| compound | symmetry | system | functional | volume [Å³/atom] | lab value |
|---|---|---|---|---|---|
| ordered Ge0.25Si0.75 | #156 | +2% biaxial strain in the (10-10) plane | r²SCAN | 21.5 | - |
| Ti6CN5 | #12 | -1% biaxial strain in the (100) plane | r²SCAN | 9.5 | - |
| GdZnPO | #166 | +1% uniaxial strain along [1-100] | MACE-MPA-0 (machine-learned potential) | 17.2 | - |
| cubic NaTaO3 | Pm-3m | +3% biaxial strain in the (001) plane | LDA | 12.7 | unstrained NaTaO3 (Pm-3m): volume 12.15 Å³/atom (diffraction) |
| ordered WGe0.5Si0.5 | #187 | - | PBEsol | 15.1 | - |
| HfW5N6 | #187 | - | PET-OMat-S (machine-learned potential) | 10.5 | - |
| BaCoSO | #63 | +1.5% uniaxial strain along [010] | PBEsol | 18.4 | - |
| ScYGaN3 | #15 | - | PET-MAD-S 1.6 (machine-learned potential) | 12.0 | - |